Calculated properties

monoclinic RuZnLaSrO6 (Pc) / DFT-r2SCAN / bulk elastic modulus: 156 GPa
triclinic V4MgO10 (P-1) / spin-polarised G0W0 from HSE06 / separation between the conduction band edge and the lowest unoccupied d level in G₀W₀ starting from HSE06: 0.00 eV
trigonal KSbTeO6 (0001) (P-31c) / DFT-r2SCAN / specific surface energy: 0.36 J m-2
monoclinic BaNaBS3 (C2/m) / r2SCAN+rVV10 / mass density: 3.28 g/cm³ / energy above the convex hull of competing phases: -26 meV/atom / energy of cohesion: 4.63 eV atom⁻¹
B2 ReTi / DFT-PBEsol / ΔHf: -0.39 eV atom⁻¹
monoclinic V3HfO9 (Cc) / r2SCAN+U (remark: the magnetic order is undecided) / maximum atomic magnetic moment μ_max: 0.58 μB / saturation magnetisation μ_0M_s: 0.05 T / energy of the lowest non-ferromagnetic order relative to the ferromagnetic state: 0.0 meV per magnetic atom
tetragonal MnCd4Te5 (I-4m2) / r2SCAN+rVV10 / maximum atomic magnetic moment μ_max: 4.35 μB / saturation magnetisation μ_0M_s: 0.00 T / energy of the lowest non-ferromagnetic order relative to the ferromagnetic state: -52 meV per magnetic atom
SrV3O9 (C2221) / r2SCAN+U / bulk elastic modulus: 29 GPa
α-Na2B12H12 / DFT-r2SCAN / net spin moment: 0.00 μB/atom
gray As (R-3m) / G0W0 from HSE06 with spin-orbit coupling / signed inversion gap at the G0W0 level (negative when bands are inverted): -2.10 eV / energy margin of the topological classification (G0W0): 0.47 eV
Ba(ClO3)2·H2O (C2/c) / diffusion Monte Carlo on cohesion (with LDA's fixed nodes, against r2SCAN) / diffusion Monte Carlo correction to the cohesive energy: -0.14 eV atom⁻¹
cubic PtGeTe (P2_13) / a photovoltaic cell's simulation (drift-diffusion, with HSE06's gap and AMSET on r2SCAN's bands) / η_cell under lamp irradiation: 0 %
rhombohedral Fe6ZrGe4 (R-3m) / DFT-r2SCAN / net spin moment: 0.00 μB/atom
tetragonal Pd4Se (P-42_1c) / DFT-r2SCAN / ΔHf: -0.17 eV atom⁻¹
ZrV2O7 (Pa-3) / DFT-HSE06 / net spin moment: 0.00 μB/atom
A-type La2O3 / G0W0 with spin-orbit coupling / calculated energy band gap: 5.73 eV [expt.: band gap 5.5 eV (optical edge)]
Be2GeSiP4 (I-4) / DFT-r2SCAN / mass density: 2.95 g/cm³ / energy above the convex hull of competing phases: 0 meV/atom / energy of cohesion: 4.11 eV atom⁻¹
monoclinic TiMn3Li2O8 (C2/m) / the RPA on the spins' coupling (on r2SCAN+U's orbitals) / E_AFM − EFM (RPA): -26 meV per magnetic atom
orthorhombic Co2SrGeN (Cmcm) / DFT-r2SCAN / bulk elastic modulus: 108 GPa
tetragonal GaNiTa4 (0 0 1) (P4/mcc), non-spin-polarized / DFT-r2SCAN / work function: 4.52 eV
trigonal CoBaTeO6 (P312) / derived from the RPA on the spins' coupling (on r2SCAN+U's orbitals) (remark: too small to rank the orders) / RPA stabilisation of the most favourable antiparallel state with respect to the ferromagnet: -1.9 meV per magnetic atom
Tl2TeS3 (Pnma) / HSE06, with r2SCAN's spin-orbit correction / calculated energy gap of the cell's light-absorbing material: 1.60 eV [expt.: smallest direct gap 1.61 eV (UV/Vis/NIR absorption)]
orthorhombic Li2SiO3 (Cmc2_1) / the RPA on the volume (on r2SCAN's orbitals) / equilibrium volume V0 within the random phase approximation (RPA): 9.78 Å3/atom [expt.: volume 9.84 Å³/atom (diffraction)]
SmMoFe11 (Imm2) / DFT-r2SCAN / volume: 13.5 Å3/atom